Compound; Symmetry; Case; Theory; Remark; Cell volume per atom [A^3/atom]; experimental value
rhombohedral Ca4Ni4Si3Ge; R3; -; DFT (PBEsol); -; 18.8; -
tetragonal dimolybdenum nitride; I41/amd; -; DFT (r2SCAN); -; 12.0; volume 11.76 Å³/atom (diffraction)
NbPt3; P21/m; -; PET-OMat-S (machine-learned potential); -; 16.0; volume 15.35 Å³/atom (diffraction)
Co2RuNi2Al5; P4mm; -; N12; -; 11.8; -
Ti3Co13; P-6m2; -; DFT (r2SCAN); doubtful; 11.4; -
monoclinic CoNi4Cu3; P2/m; +2% biaxial strain in the (001) plane; hybrid DFT (HSE06); doubtful; 12.2; -
YSc4InN6; P3m1; -; TPSSh; -; 12.1; -
rhombohedral PtCo3Ni; R3m; +0.75% uniaxial strain along [010]; hybrid DFT (HSE06); -; 12.8; -
monoclinic BaBiBS4; C2/m; -; PET-MAD-S 1.6+D3(BJ) (machine-learned potential); -; 24.8; volume 24.76 Å³/atom (293 K, diffraction)
C11H8BrN3O; P-1; -; r2SCAN+D3(BJ); -; 10.4; volume 11.07 Å³/atom (298 K, diffraction)
tetragonal Al4Si2SeS; I-42m; -; DFT (r2SCAN); -; 22.5; -
rhombohedral Na3InCl6; R-3; -; DFT (r2SCAN); -; 25.2; -
CsBe4As3; P4/mmm; -; DFT (PBEsol); -; 18.3; -
rhombohedral Cr2Ir2C; R-3m; -; DFT (PBEsol); -; 11.2; -
triclinic AlIn2Se3; P1; +3.6% uniaxial strain along [010]; SevenNet-0+D3(BJ) (machine-learned potential); -; 28.5; -
cubic Zr4Ni5Ag3Sn4; P-43m; -; DFT (PBEsol); -; 16.6; -
FePt3; I4/mmm; -0.75% biaxial strain in the (001) plane; DFT (LDA); -; 13.9; unstrained FePt3 (Pm-3m): volume 14.42 Å³/atom (diffraction)
SnCl2F; I4/mmm; -; DFT (PBEsol); -; 29.1; -
RhC6N6H3; P-31m; -2.4% biaxial strain in the (0001) plane; DFT (r2SCAN); -; 13.3; -
trigonal In3AlSb3P; P3m1; -; DFT (r2SCAN); -; 31.3; -
Ta5NbMo6; Immm; -; MACE-MPA-0 (machine-learned potential); -; 16.9; -
Hg3SeTe2; I-4m2; at 2 GPa; DFT (PBEsol); -; 31.5; -
triclinic CaZrSiGeO7; P1; -1.6% biaxial strain in the (001) plane; rigid-ion Morse (force field); -; 12.9; -
orthorhombic Co3Ni3GeSi5; Pmm2; -1% biaxial strain in the (001) plane; DFT (PBEsol); -; 11.2; -